{"formula": "HfIr₃Co₃As₄", "sg": "Amm2", "xc": "r²SCAN", "remark": "doubtful: it includes the strain energy of another functional's geometry", "E_f [eV per atom]": -0.2}
{"formula": "FeSi-type RuSi", "case": "neutral ruthenium monovacancy, 32-atom cell", "xc": "HSE06", "calculated largest spacing between adjacent energy levels near the Fermi level [eV]": 0.678, "calculated highest occupied to lowest unoccupied eigenvalue gap [eV]": 0.000, "experiment": "undoped RuSi (P213): band gap 0.26 eV (electrical transport)"}
{"formula": "MoTe₂", "sg": "P2₁/m", "xc": "LDA", "average DOS within approximately ±0.4 eV of the Fermi level [states/eV per atom]": 0.373}
{"formula": "ordered Mg₀.₇₅Zn₀.₂₅O", "sg": "R-3m", "case": "neutral magnesium on the zinc site, 32-atom cell, from the pure elements", "xc": "LDA", "remark": "doubtful: it includes the strain energy of another functional's geometry", "ΔEf [eV]": -2.8}
{"formula": "ordered Ge₀.₅Si₀.₅O₂(010) surface", "sg": "P2₁/c", "case": "8.7 Å film", "xc": "r²SCAN", "IP [eV]": 8.9}
{"formula": "HgPb₂SnS₄", "sg": "P2/m", "xc": "SevenNet-0 (machine-learned potential)", "E_f [eV per atom]": -0.3}
{"formula": "Mg₅Al₃", "sg": "Amm2", "case": "substitutional lead impurity at the aluminum site (site 2 of 3), 1 in 24", "xc": "PBE+D3(BJ)", "average DOS within approximately ±0.4 eV of the Fermi level [states/eV per atom]": 0.413}
{"formula": "VB2", "case": "(11-20) film, about 8 Å thick, with Cr for the outermost V", "xc": "PBE", "average nearest-neighbor distance ⟨dNN⟩ [Å]": 1.897, "height difference Δz between the highest and lowest atoms [Å]": 6.067, "shortest interatomic distance between a substituted site and the remainder of the film [Å]": 2.181}